compound, symmetry, system, method, remark, result, expt.
Ga2ScYN4, "P2/m, No. 10", -, LDA, -, volume 10.8 Å3/atom, -
ordered Ge0.375Si0.625, "Pmm2, No. 25", "tin substitutional on germanium (Sn_{Ge}) (site 1 of 3), 1/12 substitution", GFN1-xTB (tight binding), -, calculated largest spacing between adjacent energy levels near the Fermi level 0.309 eV; calculated HOMO-LUMO energy gap ΔEHL 0.309 eV, -
NbMo3S3Se2Te3, Pm, -, PBE+D3(BJ), -, ΔEf -0.67 eV per atom, -
Sn2Ni3Sb2, "C2/m, No. 12", "(001)-oriented surface, 15.1 Å slab", PBE, -, workfunction 4.13 eV, -
copper silver sulfide (AgCuS), "Cmcm, No. 63", -, r2SCAN, -, lattice parameter a 3.933 Å; cell length b 6.769 Å; unit-cell edge length c 8.265 Å; density ρ 6.143 g/cc; average distance from each atom to its closest neighbor 2.317 Å; minimum interatomic distance 2.256 Å, "a = 4.06, b = 6.66, c = 7.99 Å (diffraction, on the paper's own axes), density 6.33 g/cm³ (stromeyerite, calculated from X-ray cell)"
InCr2, "I4/mmm, No. 139", -, PBEsol, -, density of states within about 0.2 eV of the Fermi energy 0.905 states/eV per atom; ⟨vF⟩ 2.878 10⁵ m/s, -
Sn8PdPt, "C222, No. 21", "(100)-oriented surface, 6.5 Å slab", PET-OMat-S (machine-learned potential), -, surface formation energy 0.39 J m-2, -
sodium metaantimonite (NaSbO2), "C2/c, No. 15", "(001)-oriented surface, 8.7 Å slab", LDA, -, IP 4.80 eV, -
MoSnS4, "Pmmn, No. 59", "sheet, 1 layer thick", r²SCAN+rVV10, -, workfunction 6.07 eV, -
γ-GaSe, R3m, -, vdW-DF-cx, -, average electron effective mass 0.12 mₑ, "GaSe (phase not stated): electron mass 1.6 m_e (along c, indirect-gap conduction band minimum)"
SnSSe, "P3m1, No. 156", "sheet, 1 layer thick", LDA, -, reciprocal of the direction-averaged inverse hole effective mass 0.334 mₑ, -
Si2CGe, "R3m, No. 160", -, LDA, -, density of states within about 0.2 eV of the Fermi energy 0.233 states/eV per atom; ⟨vF⟩ 8.398 10⁵ m/s, -
tetragonal silver indium disulfide, -, "(110)-oriented surface, 6.2 Å slab", PBEsol+D3, doubtful: it includes the strain energy of another functional's geometry, surface formation energy 0.67 J m-2, -
Au2O3, Fdd2, "N substituting for O (2-fold site), 16.7% N", PBE, doubtful, maximum local spin moment 0.587 μB, -
α-titanium, -, "(11-20)-oriented surface, 5.9 Å slab", LDA, -, workfunction 3.21 eV, "Ti (P63/mmc): work function 4.1 eV (polycrystal, preferred literature value)"
Hg2Zn4Se3Te3, P3m1, "Sb substituting for Te (site 2 of 3), 1 in 9", PET-MAD-S 1.6 (machine-learned potential), -, ΔE_sub 1.20 eV, -
Li5Al4, P-3m1, "(10-10) surface, 7.7 Å film", PBEsol, -, workfunction 3.41 eV, -
Ta2HfC3, "P-3m1, No. 164", "phosphorus substitutional on carbon (P_{C}) (site 2 of 3), P doping level: 5.56%", PBEsol, -, lattice parameter a 3.197 Å; unit-cell edge length c 15.73 Å; avg. dopant–NN distance (6 neighbors) 2.444 Å; relative change in volume per atom 2.460 %, -
pyrite-type ruthenium(IV) sulfide, -, "neutral sulfur vacancy (V_{S}), 24-atom supercell", HSE06@PBE, -, calculated largest spacing between adjacent energy levels near the Fermi level 1.086 eV; calculated HOMO-LUMO energy gap ΔEHL 1.086 eV, "undoped RuS2 (laurite, Pa-3): band gap 1.4 eV (approximate value)"
ZrTiRe4, P63mc, -, revTPSS, doubtful: it includes the strain energy of another functional's geometry, ΔEf -0.25 eV per atom, -
ZrSiO4, I-4m2, "(100) surface, 3.7 Å film", PBE, doubtful: it includes the strain energy of another functional's geometry, surface formation energy 0.61 J m-2, -
Li2Ga2AlGe, P1, -, PBE, doubtful: it includes the strain energy of another functional's geometry, ΔEf -0.21 eV per atom, -
SnPbSeTe, "R3m, No. 160", -, PBEsol, -, lattice parameter a 4.374 Å; unit-cell edge length c 21.69 Å, -
nickel monosilicide (NiSi), "Pmmn, No. 59", "(001)-oriented surface, 18.7 Å slab", RPBE, -, workfunction 4.53 eV, NiSi (Pnma): work function 4.82 eV